1. LaO(O₂) in Cmcm: r²SCAN+rVV10 maximum atomic magnetic moment μ_max 0.33 μB, μ0M 0.00 T, magnetic energy difference ΔE = E_other − EFM (lowest-energy other order) -1 meV per magnetic atom
2. TaNbMn₂Co₄ in P4/mmm: DFT (r2SCAN) maximum atomic magnetic moment μ_max 3.57 μB, μ0M 1.33 T, magnitude of the spin polarization at the Fermi level 85 %, magnetic energy difference ΔE = E_other − EFM (lowest-energy other order) 109 meV per magnetic atom
3. VW₆O₁₂ in R3̄: DFT (r2SCAN) maximum atomic magnetic moment μ_max 1.86 μB, μ0M 0.00 T, magnetic energy difference ΔE = E_other − EFM (lowest-energy other order) -10 meV per magnetic atom
4. Sm₆OsO₁₂ in R3̄: DFT (r2SCAN) (remark: 4f moments left out; the magnetic order is undecided) maximum atomic magnetic moment μ_max 0.91 μB, μ0M 0.08 T, magnetic energy difference ΔE = E_other − EFM (lowest-energy other order) 0.0 meV per magnetic atom
5. RbK₄Ba in P3̄m1: DFT (r2SCAN) (remark: the magnetic order is undecided) maximum atomic magnetic moment μ_max 0.02 μB, μ0M 0.01 T, magnitude of the spin polarization at the Fermi level 4 %
6. MnCoRhSi in P4/nmm: DFT (r2SCAN) maximum atomic magnetic moment μ_max 3.44 μB, μ0M 1.21 T, magnitude of the spin polarization at the Fermi level 98 %, magnetic energy difference ΔE = E_other − EFM (lowest-energy other order) 83 meV per magnetic atom
7. MnZrCl₄ in P3m1: r²SCAN+U+rVV10 maximum atomic magnetic moment μ_max 4.44 μB, μ0M 0.00 T, magnetic energy difference ΔE = E_other − EFM (lowest-energy other order) -8.6 meV per magnetic atom
8. U₂Ni₂In in P4/mbm: DFT (r2SCAN) maximum atomic magnetic moment μ_max 2.00 μB, μ0M 0.00 T, magnitude of the spin polarization at the Fermi level 0.00 %, magnetic energy difference ΔE = E_other − EFM (lowest-energy other order) -18 meV per magnetic atom
9. FeCo₄Ga in C2/m: DFT (r2SCAN) maximum atomic magnetic moment μ_max 3.01 μB, μ0M 1.67 T, magnitude of the spin polarization at the Fermi level 57 %, magnetic energy difference ΔE = E_other − EFM (lowest-energy other order) 52 meV per magnetic atom
10. La₅Pb₂Ge₂ in Cmce: DFT (r2SCAN) (remark: the magnetic order is undecided) maximum atomic magnetic moment μ_max 0.16 μB, μ0M 0.04 T, magnitude of the spin polarization at the Fermi level 47 %
11. FeGa₂N₃ in I4̄m2: DFT (r2SCAN) maximum atomic magnetic moment μ_max 3.39 μB, μ0M 0.00 T, magnetic energy difference ΔE = E_other − EFM (lowest-energy other order) -555 meV per magnetic atom
12. W3Si2O12 in Pbcn: r²SCAN+U maximum atomic magnetic moment μ_max 0.40 μB, μ0M 0.00 T, magnetic energy difference ΔE = E_other − EFM (lowest-energy other order) -8 meV per magnetic atom
13. Mg8Ni3Mn2O13 in P1: r²SCAN+U (remark: the magnetic order is undecided) maximum atomic magnetic moment μ_max 4.22 μB, magnetic energy difference ΔE = E_other − EFM (lowest-energy other order) -18 meV per magnetic atom
14. Ho₂TcH₆ in Fm3̄m: DFT (r2SCAN) (remark: 4f moments left out) maximum atomic magnetic moment μ_max 0.09 μB, μ0M 0.05 T, magnitude of the spin polarization at the Fermi level 14 %
15. CaP in Fm3̄m: DFT (r2SCAN) (remark: the magnetic order is undecided) maximum atomic magnetic moment μ_max 0.38 μB, μ0M 0.00 T, magnitude of the spin polarization at the Fermi level 0.00 %, magnetic energy difference ΔE = E_other − EFM (lowest-energy other order) -1.6 meV per magnetic atom
16. langasite Ba₃Fe₃NbSi₂O₁₄: r²SCAN+U (remark: the magnetic order is undecided) maximum atomic magnetic moment μ_max 3.81 μB, μ0M 0.17 T, magnetic energy difference ΔE = E_other − EFM (lowest-energy other order) -21 meV per magnetic atom [experiment: ordered moment 4.04 μB (for Fe, at 1.5 K, by neutron diffraction, on a powder)]